Computed values

Task: estimate the PBEsol result for Mg2Hg3Zn3Te8 (space group P3m1).
Answer: bulk modulus K 42 GPa

Q: What does r2SCAN give for MnRhPtAl (space group #216)?
A: The density of states N(E) averaged over approximately EF ± 0.2 eV is 0.270 states/eV per atom, the average electron speed at the Fermi level is 6.928 10⁵ m/s, the spin polarization near EF is 42.51 % and the highest spin moment of any atom is 4.027 μ_B.

Q: What does HSE06 give for NaLi3Be2S4 (space group Cm)?
A: The minimum distance from S to its nearest neighbors is 2.094 Å and the maximum distance from S to its first-shell neighbors is 2.148 Å.

Task: estimate the r2SCAN result for Co2AlSi2 (space group #164) (+1% (0001) biaxial strain) (remark: without LO-TO splitting).
Answer: highest optical phonon frequency at Γ 444 1/cm

Task: estimate the HSE06 result for LaZnAsN (space group #160).
Answer: density of states N(E) averaged over approximately EF ± 0.2 eV 0.391 states/eV per atom and average electron speed at the Fermi level 4.816 10⁵ m/s

Q: What does PET-OMAD-S (machine-learned potential) give for SrMgAl (space group P4/nmm)?
A: The wavenumber of the lowest-lying optical phonon at the Brillouin zone centre (negative if imaginary) is 87.31 1/cm.

Q: What does PBEsol give for ScAl2N3 (space group Imm2)?
A: The formation energy from the elements is -1.47 eV atom⁻¹.

Task: estimate the HISS result for HfRhIrSn (space group F-43m).
Answer: wavenumber of the lowest-lying optical phonon at the Brillouin zone centre (negative if imaginary) 28.92 1/cm

Q: What does PBEsol give for In2Ga3P3As2 (space group R3m) (+1% biaxial strain in the (11-20) plane)?
A: The wavenumber of the lowest-lying optical phonon at the Brillouin zone centre (negative if imaginary) is 37.74 1/cm.

Q: What does r2SCAN give for rutile germanium dioxide (space group #136)?
A: The volumetric mass density is 6.224 g/cc, the average nearest-neighbour interatomic distance is 1.877 Å, the a-axis length is 4.410 Å, the lattice constant c is 2.870 Å and the shortest Ge nearest-neighbor distance is 1.877 Å.
Experimentally, it has a density of 6.239 g/cm³ (tetragonal, 298 K) and a = 4.39, c = 2.86 Å (rutile).

Q: What does B3LYP give for CN (space group #58) (+1% strain along [010], no Poisson relaxation)?
A: The calculated Eg^dir is 6.489 eV, the E(ε) − E(0) is 1.039 meV atom⁻¹ and the uniaxial stress (tension positive) is 5.319 GPa.

Q: What does WC give for Ti6N (space group Cmmm)?
A: The formation energy from the elements is -0.66 eV atom⁻¹.

Q: What does PBEsol give for NbPt2 (space group #139)?
A: The atomic volume is 15.9 Å^3/atom.
Measurements on NbPt2 (Immm) find a volume of 15.60 Å³/atom (diffraction).

Q: What does vdW-DF2 give for GaAl3N2P2 (space group P3m1) (+4.5% biaxial strain in the (0001) plane) (remark: without LO-TO splitting)?
A: The highest optical phonon frequency at Γ is 643 1/cm.

Task: estimate the LDA result for InGaS3 (space group #36).
Answer: calculated E_gap 1.52 eV
When InGaS3 (P61) is measured, the band gap is 2.73 eV (imaging spectroscopic ellipsometry).

Q: What does r2SCAN give for YScIn2N4 (space group #160)?
A: The me* is 0.43 m_e.